Computed values

| Crystal | Symmetry | System | Functional | Remark | Result | measured |
|---|---|---|---|---|---|---|
| Ga5AlN2P4 | P3m1 | - | r2SCAN | - | average volume per atom 17.2 Å³/atom | - |
| monoclinic FeCoSn2Si2 | C2, No. 5 | - | r2SCAN | doubtful: the cell and its end members may not have kept one structure | mixing energy relative to FeCoSn4 and FeCoSi4 in the I422 structure 203.3 meV atom⁻¹ | - |
| Mg2CdZnTe4 | P-4m2 | +3% biaxial strain in the (110) plane | LDA+U | - | average volume per atom 31.6 Å³/atom | - |
| wolframite-type NiMoO4 | - | +1.2% [100] uniaxial strain | HSE06 | not the ground state | theoretical energy band gap 3.14 eV | unstrained NiMoO4 (P2/c): band gap = 1.7 eV (polycrystal, 295 K, optical reflectance edge) |
| cubic TaNbVW | F-43m, No. 216 | - | r2SCAN | - | electron-phonon coupling constant λ 0.781; mean free path of electrons at 300 K 3.903 nm | - |
| trigonal ordered Sn0.25Si0.75 | P3m1, No. 156 | -1% [0001] uniaxial strain | PBEsol | - | average volume per atom 23.1 Å³/atom | - |
| monoclinic Ge2F2IBr | Cc, No. 9 | - | DD-RSH-CAM | - | theoretical energy band gap 4.02 eV | - |
| Zr4CoPd | P4/mmm | - | PBEsol | - | theoretical energy band gap 0.00 eV | - |
| monoclinic Tl2SnCd2Te4 | C2/m, No. 12 | constrained to the Tl2SnZn2Te4 lattice | HSE06 | - | theoretical direct band gap 1.405 eV | - |
| tetragonal ordered Cs0.5Rb0.5BrF | I4mm, No. 107 | - | B3LYP+SOC | - | average volume per atom 31.2 Å³/atom | - |
| CsC2O2 | C2/m | - | HSE06 | - | theoretical energy band gap 4.22 eV | - |
| tetragonal AgAcPb2Se4 | I4/mmm, No. 139 | constrained to the NaAcPb2Se4 lattice | r2SCAN | doubtful | relative permittivity εr (electronic contribution, averaged over directions) 11.42; long-wavelength index of refraction (isotropic average) 3.380 | - |
| triclinic FeN4 | P-1, No. 2 | (001)-plane biaxial strain: -2% | PBEsol | without LO-TO splitting | top zone-centre optical mode 1220 cm-1 | - |
| monoclinic ordered MoSe0.5Te1.5 | Pm, No. 6 | +1.5% [100] uniaxial strain | rVV10 | - | average volume per atom 25.8 Å³/atom | - |
| monoclinic WP2 | - | uniaxial ε_[100] = +3%, ε⊥ = 0 | r2SCAN | - | theoretical energy band gap 0.00 eV | unstrained WP2 (Cmc21): band gap = 0 eV (a metal, no gap) |
| rhombohedral GaAlO3 | R3m, No. 160 | pressurized to 1.5 GPa | r2SCAN+D3(BJ) | without LO-TO splitting | top zone-centre optical mode 794 cm-1 | - |